First-principles data

compound  space group  system  functional  remark  result  experiment
HfPt5Be  #123  (111) face  r2SCAN  -  specific surface energy 2.1 J/m^2  -
ZrSiAs  P4/nmm  (001) surface  r2SCAN  -  specific surface energy 0.7 J/m^2  -
IrSb2  #14  (100) face  r2SCAN  on (100), nearest to Ir  energy barrier for dissociating gaseous H2 on the surface (r²SCAN) 0.21 eV; ETS for H2 dissociation in r2SCAN 0.21 eV  -
Mg3N6Te2  #148  -  r2SCAN+rVV10  -  B0 128 GPa  -
skutterudite Sn3Ir2S3  #148  -  HSE06  -  computed VBM–CBM gap 1.3 eV  -
Zn4ScTe6  #164  (0001) face  r2SCAN  -  specific surface energy 0.2 J/m^2  -
K3NaO  Pm-3m  -  r2SCAN  -  formation energy -0.6 eV atom⁻¹  -
Pb2PoO6  #162  -  r2SCAN  -  net magnetic moment μ 0.0 μB/atom  -
ordered MgTe0.2Se0.8  #139  (114) face  r2SCAN  -  specific surface energy 0.4 J/m^2  -
LaCu3Al4O12  #204  -  r2SCAN  -  net magnetic moment μ 0.0 μB/atom  -
Ca2HgGa  #11  -  r2SCAN  -  shear modulus μ 21 GPa; Young's modulus 53 GPa  -
CaHg2Cd2O4(OH)F  C2/m  -  G0W0 from r2SCAN (with r2SCAN's spin-orbit coupling added)  -  computed spin-orbit-corrected G0W0 minimum direct gap 2.80 eV; lowest direct bandgap relative to the fundamental bandgap (one-shot GW with spin-orbit interaction) 0.00 eV  -
copper indium diselenide (CuInSe2)  #65  -  r2SCAN+rVV10  -  net magnetic moment μ 0.0 μB/atom  -
α-Ga2O3  R-3c  -  HSE06  -  formation energy -1.9 eV atom⁻¹  Ga2O3 (C2/m): formation enthalpy -261 kcal/mol (298 K)
lutetium oxysulfide (Lu2O2S)  #164  (01-11) face  r2SCAN  -  E_vac − E_VBM 5.5 eV  -
Sr9Lu3ScGa2O18  #165  (11-20) face  r2SCAN  -  specific surface energy 1.0 J/m^2  -
NaLaHf2O6  #31  -  r2SCAN  -  r2SCAN electronic dielectric constant 4.24  -
KAl2PSe2  #115  As replacing Se  r2SCAN, against HSE06's band edges  -  defect donor level below the conduction band edge 1.84 eV; acceptor level above the VBM 1.63 eV; depth of the deepest CTL from the closest band edge 0.93 eV  -
Nb3PtC2  #194  -  PBEsol  -  computed VBM–CBM gap 0.0 eV  -
Mg7RuMo16O56  #1  -  HSE06  -  formation energy -2.1 eV atom⁻¹  -
Ca2Sc2O5  #166  -  r2SCAN+rVV10  -  formation energy -3.6 eV atom⁻¹  -
eta2-CuAl  C2/m  (11-2) surface  r2SCAN  -  specific surface energy 1.4 J/m^2  -
SrCaZr10Bi2N5  #115  -  r2SCAN  -  mass density 6.85 g/cm³; energy relative to competing phases 36 meV per atom; cohesive energy Ec 5.98 eV atom⁻¹; D(EF) 0.46 per eV per atom  -
indium monosulfide (InS)  #194  -  r2SCAN+rVV10  -  atomic volume 26 A^3/atom  InS (Pnnm): volume 23.29 Å³/atom (diffraction)
AgHgVO4  Pnma  -  r2SCAN  -  formation energy -1.4 eV atom⁻¹  -
LaNi2P2  #139  -  r2SCAN  -  atomic volume 15 A^3/atom  volume 15.47 Å³/atom (diffraction)
LiTiO2F  #12  interstitial H atom  the study of a defect in DD-RSH-CAM (on r2SCAN+rVV10's structures)  -  depth of the hydrogen interstitial donor level below the conduction band edge, from DD-RSH-CAM 2.20 eV; defect acceptor level above the VBM (DD-RSH-CAM) 6.83 eV; depth of the deepest CTL from the closest band edge (DD-RSH-CAM functional) 2.20 eV  -
AgMgInSe3  #8  (010) face  the study of adsorption in HSE06+D4 (starting from r2SCAN+rVV10's structures)  -  E_ads of CO (HSE06+D4) -0.55 eV  -
NiAs-type magnesium selenide  -  -  HSE06  -  computed minimum direct energy gap 3.48 eV; computed electronic band gap Eg with SOC included 3.22 eV  MgSe (zinc blende, F-43m): band gap 4.05 eV (300 K); MgSe (zincblende, F-43m): band gap 4.0 eV
ordered Cd0.8Zn0.2Te  #82  -  DD-r2SCANH with spin-orbit coupling  -  minimum direct energy gap less the fundamental gap with the dielectric-dependent hybrid DD-r²SCANH 0.00 eV  -
BaYCuTe2Se  #63  -  r2SCAN+rVV10  -  mass density 6.02 g/cm³; energy relative to competing phases -1 meV per atom; cohesive energy Ec 4.68 eV atom⁻¹  -
Zn2CrO4  #91  -  r2SCAN  -  mass density 5.64 g/cm³; energy relative to competing phases 54 meV per atom; cohesive energy Ec 4.38 eV atom⁻¹  -